ordered GeS$_{0.5}$Se$_{0.5}$ in Pmc2$_1$, #26, two-dimensional structure, 2-layer
functional: rVV10
remark: doubtful
VBM depth below vacuum: 4.8 eV
lab value: GeS0.5Se0.5 (alloy, Pnma): ionisation energy 5.6 eV (XPS)

CoAl$_3$(11$\bar{2}$0) in R$\bar{3}$m, #166, slab thickness = 8.4 Å
functional: DFT-r2SCAN
net magnetization: 0.3 μB/atom

o-hafnium(IV) oxide(010) in Pca2$_1$, #29, slab thickness = 15.0 Å
functional: HSE06@PBE
CBM depth below vacuum: 2.8 eV
lab value: HfO2 (phase not stated): electron affinity 2.5 eV

indium mononitride(11$\bar{2}$0), slab thickness = 7.1 Å
functional: DFT-PBE
VBM depth below vacuum: 5.3 eV

CsRbTeBr$_6$ in F$\bar{4}$3m, #216, neutral missing tellurium atom, supercell size: 36 atoms
functional: PBE0@PBE
remark: doubtful
theoretical max. energy gap near E$_F$: 2.428 eV

IrCoNiSi$_6$(11$\bar{2}$0) in P3m1, #156, slab thickness = 5.8 Å
functional: DFT (LDA)
theoretical VBM–CBM gap: 0.0 eV

ordered In$_{0.5}$Al$_{0.5}$N in P3m1, #156
functional: PET-OMat-S (machine-learned potential)
V/N: 13 Å^3/atom

ordered W$_{0.25}$Mo$_{0.75}$S$_2$ in Pmm2, #25, neutral missing sulfur atom (site 2 of 4), supercell size: 24 atoms
functional: GFN1-xTB (tight binding)
remark: doubtful: it relaxed to a cell whose proportions differ from the given one's by over 8%
theoretical max. energy gap near E$_F$: 0.597 eV
theoretical energy gap between occupied and unoccupied states: 0.597 eV

R8 germanium(11$\bar{2}$0) in R$\bar{3}$, #148, 12.5-Å-thick slab passivated with hydrogen
functional: DFT (LDA)
CBM depth below vacuum: 3.8 eV

WMo3N4 in P-3m1, neutral C interstitial, 32-atom cell
functional: DFT-PBEsol
largest host-atom relaxation distance: 0.566 Å

ordered Sn$_{0.5}$Ge$_{0.5}$ in P6$_3$mc, #186, phosphorus on the germanium site, 1/18 substitution
functional: DFT-r2SCAN
remark: doubtful
density of states within about 0.4 eV of the Fermi energy: 0.126 states/eV per atom

Pd$_2$GaSb(100) in Pmn2$_1$, #31, slab thickness = 7.4 Å
functional: DFT-PBEsol
γ$_{surf}$: 1.2 J/m^2

rutile TiO2 in P42/mnm
functional: MACE-MPA-0+D3(BJ) (machine-learned potential)
V/N: 10 Å^3/atom
lab value: volume 10.41 Å³/atom (diffraction)

ordered Ta$_{0.5}$Nb$_{0.5}$N in Imm2, #44
functional: DFT-PBEsol
V/N: 11 Å^3/atom

Ge3Si3N8 in Imm2, B substituting for Si (6-fold site), 1 in 6
functional: DFT (LDA)
remark: doubtful: it includes the strain energy of another functional's geometry
substitution energy E$_{sub}$: 3.6 eV

Sc$_2$Ni$_2$SnTe(11$\bar{2}$0) in R3m, #160, slab thickness = 4.3 Å
functional: PET-OMat-S (machine-learned potential)
γ$_{surf}$: 1.2 J/m^2

ZrNbCN in P4/mmm, #123, neutral missing niobium atom, supercell size: 32 atoms
functional: r2SCAN+rVV10
density of states within about 0.4 eV of the Fermi energy: 0.334 states/eV per atom

Sc$_2$InGa$_2$N$_5$ in Cm, #8
functional: DFT-PBE
average electron effective mass: 0.20 mₑ

ordered Si$_{0.5}$Ge$_{0.5}$ in P2$_1$/m, #11, arsenic on the germanium site (next to 3 Ge and 1 Si), in-plane biaxial strain of +2%, (001) orientation (pseudocubic {110}), 1-in-16 substitution
functional: DFT-PBEsol
cell length a: 5.644 Å
lattice parameter b: 4.002 Å
lattice constant c: 7.756 Å
avg. dopant–NN distance (4 neighbors): 2.497 Å
atomic volume change ΔΩ/Ω$_0$: -0.208 %

tungsten mononitride, (11$\bar{2}$0)-oriented slab, thickness ≈ 7 Å, Cr substituted for the outermost W
functional: DFT-PBE
workfunction: 4.0 eV

SnSi2 in Imm2, (010) surface, 18.4 Å film, hydrogen-capped
functional: HSE06@PBE
VBM depth below vacuum: 4.7 eV

Cd$_2$HgS$_2$Se in Cm, #8
functional: HSE06@PBE
theoretical VBM–CBM gap: 1.1 eV

α-GeSe in Pnma, sheet, 3 layers
functional: DFT-PBE
remark: doubtful
average electron effective mass: 2.17 mₑ

silver monochloride, (001)-oriented slab, thickness ≈ 11 Å, Au substituted for the outermost Ag
functional: r2SCAN+D4
density of states within about 0.2 eV of the Fermi energy: 0.105 states/eV per atom

orthorhombic barium dihydride(010), slab thickness = 10.3 Å
functional: DFT-PBE
VBM depth below vacuum: 3.6 eV

rutile-type iridium(IV) oxide(100), slab thickness = 13.5 Å
functional: MACE-MPA-0 (machine-learned potential)
γ$_{surf}$: 1.8 J/m^2

NbP in I41md, As substituting for P, under -2% of biaxial strain in the (001) plane, 1 in 18
functional: DFT-PBE
cell length a: 3.276 Å
lattice constant c: 11.73 Å
avg. dopant–NN distance (6 neighbors): 2.569 Å
atomic volume change ΔΩ/Ω$_0$: 0.376 %

HfZrN2 in P-6m2, (11-20) surface, 6.3 Å film
functional: DFT-PBE
density of states within about 0.2 eV of the Fermi energy: 0.560 states/eV per atom

In$_2$Al$_2$AsSb$_3$ in Pmm2, #25, titanium on the indium site (next to 4 Sb), 25% Ti substitution
functional: DFT-r2SCAN
net spin magnetization integrated over the cell: 1 μ_B
largest atomic spin magnetic moment: 0.925 μ_B

Sr$_2$GaSbO$_6$(100) in I4/m, #87, slab thickness = 8.3 Å
functional: r2SCAN+D3(BJ)
CBM depth below vacuum: 4.5 eV

YSc$_2$N$_3$ in P2/m, #10, oxygen on the nitrogen site (site 4 of 4), 1/12 substitution
functional: MACE-MPA-0+D3(BJ) (machine-learned potential)
substitution energy E$_{sub}$: -3.4 eV

HfSnO$_4$ in Cmmm, #65, nitrogen on the oxygen site (next to 2 Hf and 1 Sn), 1/16 substitution
functional: DFT-PBE
cell length a: 6.869 Å
lattice parameter b: 6.894 Å
lattice constant c: 3.238 Å
avg. dopant–NN distance (3 neighbors): 2.146 Å
atomic volume change ΔΩ/Ω$_0$: 0.763 %